{"compound": "TaHfCrC3", "space_group": "Imm2, #44", "method": "PBEsol", "V/N [Å³/atom]": 10.7}
{"compound": "ordered Cr3Sn0.5Ge0.5", "space_group": "P-3m1, #164", "system": "2 + 2 superlattice", "method": "r²SCAN", "V/N [Å³/atom]": 13.0}
{"compound": "MoPt2-type Pt2V", "method": "vdW-DF3-opt2", "V/N [Å³/atom]": 14.4, "experiment": "volume 14.39 Å³/atom (diffraction)"}
{"compound": "Nb5V5Pd2", "space_group": "Pmma", "system": "2 + 2 superlattice", "method": "r²SCAN", "V/N [Å³/atom]": 15.6}
{"compound": "ScGaNb2O8", "space_group": "P2", "system": "1 + 1 superlattice", "method": "PBEsol", "V/N [Å³/atom]": 11.1}
{"compound": "Co4Y2SiGe", "space_group": "C2/m, #12", "system": "2 + 2 superlattice", "method": "r²SCAN", "remark": "doubtful", "V/N [Å³/atom]": 15.8}
{"compound": "Au10CrTi", "space_group": "Pmma, #51", "system": "2 + 2 superlattice", "method": "PET-OMat-S (machine-learned potential)", "V/N [Å³/atom]": 17.6}
{"compound": "MnP-type PdGe", "space_group": "Pnma, #62", "method": "PBEsol", "V/N [Å³/atom]": 15.8, "experiment": "volume 15.75 Å³/atom (diffraction)"}
{"compound": "AlB2", "space_group": "P6/mmm, #191", "method": "HSE06", "V/N [Å³/atom]": 8.5}
{"compound": "K2Tl2SeS", "space_group": "Pmc21, #26", "system": "1 + 1 superlattice", "method": "PET-OMat-S (machine-learned potential)", "V/N [Å³/atom]": 33.8}
{"compound": "InAgSe2", "space_group": "R-3m, #166", "method": "r²SCAN", "V/N [Å³/atom]": 22.6, "experiment": "InAgSe2 (I-42d): volume 27.27 Å³/atom (diffraction)"}
{"compound": "Ir6WNb", "space_group": "P-3m1, #164", "system": "2 + 2 superlattice", "method": "MACE-MPA-0 (machine-learned potential)", "V/N [Å³/atom]": 14.9}
{"compound": "NbTi3", "space_group": "Pmmn, #59", "method": "PBEsol", "V/N [Å³/atom]": 16.8}
{"compound": "α-Ta2C", "method": "HSEsol", "V/N [Å³/atom]": 13.5, "experiment": "volume 13.77 Å³/atom (293 K, diffraction)"}
{"compound": "Ni2SrBaS6", "space_group": "P-3m1, #164", "system": "2 + 2 superlattice", "method": "r2SCAN+rVV10", "V/N [Å³/atom]": 20.6}
{"compound": "HfPbO3", "space_group": "Amm2, #38", "method": "PBEsol", "V/N [Å³/atom]": 14.3, "experiment": "HfPbO3 (Pbam): volume 14.12 Å³/atom (diffraction)"}
{"compound": "La2NiCuAs2", "space_group": "P-6m2", "method": "TM", "V/N [Å³/atom]": 20.5}
{"compound": "FrKAgAuTe2", "space_group": "P-3m1", "system": "2 + 2 superlattice", "method": "PBEsol", "V/N [Å³/atom]": 33.7}
{"compound": "SnTiZr2S2Se6", "space_group": "Cm, #8", "system": "1 + 1 superlattice", "method": "rVV10", "V/N [Å³/atom]": 25.0}
{"compound": "La2PdPtGa2N2", "space_group": "P21/m", "system": "2 + 2 superlattice", "method": "PET-OMat-S (machine-learned potential)", "V/N [Å³/atom]": 17.9}
{"compound": "Y2C3N6", "space_group": "C2/m", "method": "r²SCAN", "V/N [Å³/atom]": 12.7}
{"compound": "D022 Al3Ti", "space_group": "I4/mmm, #139", "method": "MS0", "V/N [Å³/atom]": 15.8}
{"compound": "GaTi2Sc2Ge", "space_group": "P4/nmm, #129", "system": "2 + 2 superlattice", "method": "r²SCAN", "V/N [Å³/atom]": 18.8}
{"compound": "InAlTi2N", "space_group": "P2/m, #10", "system": "1 + 1 superlattice", "method": "PBEsol", "V/N [Å³/atom]": 15.1}
{"compound": "rhombohedral perovskite CuLaO3", "method": "SevenNet-l3i5 (machine-learned potential)", "V/N [Å³/atom]": 11.8, "experiment": "volume 11.54 Å³/atom (diffraction)"}
{"compound": "PdPtB", "space_group": "Pmn21", "system": "1 + 1 superlattice", "method": "r²SCAN", "V/N [Å³/atom]": 12.9}
{"compound": "IrGe", "space_group": "Pnma, #62", "method": "PET-OMat-S (machine-learned potential)", "V/N [Å³/atom]": 16.0, "experiment": "volume 15.37 Å³/atom (diffraction)"}
{"compound": "hexagonal close-packed Al", "method": "r²SCAN", "V/N [Å³/atom]": 16.0, "experiment": "Al (Fm-3m): volume 16.41 Å³/atom (diffraction)"}
{"compound": "ordered AlSb0.5As0.5", "space_group": "P-6m2, #187", "system": "3 + 3 superlattice", "method": "HSE06", "V/N [Å³/atom]": 20.5}
{"compound": "Zr2V3W", "space_group": "R-3m", "method": "r²SCAN", "V/N [Å³/atom]": 17.0}
{"compound": "GaHg2CuSe4", "space_group": "I-42m, #121", "method": "GAM", "V/N [Å³/atom]": 28.3}
{"compound": "Pd8PtBa3", "space_group": "R-3m, #166", "method": "HSE06", "V/N [Å³/atom]": 20.4}